Q: What does WC give for Ti6MoAl5 in Cmmm, no. 65?
A: The mean atomic volume is 15.9 Å^3/atom.

Task: estimate the DFT-PBEsol result for YMn2SnSi in I4mm, no. 107 (remark: not the ground state).
Answer: mean atomic volume 17.4 Å^3/atom

Task: estimate the rev-vdW-DF2 result for Nb5Te2 in I4/mmm.
Answer: mean atomic volume 20.9 Å^3/atom

Q: What does r2SCAN+D3(BJ) give for C4F12O5Sb2 in C2/c, no. 15 (at 1 GPa)?
A: The mean atomic volume is 12.9 Å^3/atom.
In experiments on C4F12O5Sb2 (C2/c) at ambient pressure, the volume is 14.76 Å³/atom (diffraction).

Q: What does DFT-r2SCAN give for Mg2Ag3PdAl4 in P1, no. 1 (uniaxial strain ∥ [100]: +2.4%)?
A: The mean atomic volume is 17.1 Å^3/atom.

Task: estimate the SevenNet-l3i5 (machine-learned potential) result for Ta2MoCrN4 in P-6m2, no. 187.
Answer: mean atomic volume 10.5 Å^3/atom

Q: What does DFT-r2SCAN give for SnGaF5 in Immm, no. 71?
A: The mean atomic volume is 15.8 Å^3/atom.

Q: What does DFT-PBEsol give for HfTaO4 in P-421m?
A: The mean atomic volume is 12.2 Å^3/atom.

Q: What does r2SCAN+D3(BJ) give for TeI4 in I41/amd (+1.5% uniaxial strain along [001])?
A: The mean atomic volume is 43.1 Å^3/atom.

Task: estimate the DFT-HSE06 result for Pd8SbP2 in C2/m, no. 12.
Answer: mean atomic volume 15.2 Å^3/atom

Task: estimate the DFT-r2SCAN result for InS in P41212, no. 92.
Answer: mean atomic volume 33.5 Å^3/atom
As measured, InS (Pnnm) has a volume of 23.29 Å³/atom (diffraction).

Task: estimate the vdW-DF-cx result for MgRuAl in Amm2, no. 38.
Answer: mean atomic volume 14.9 Å^3/atom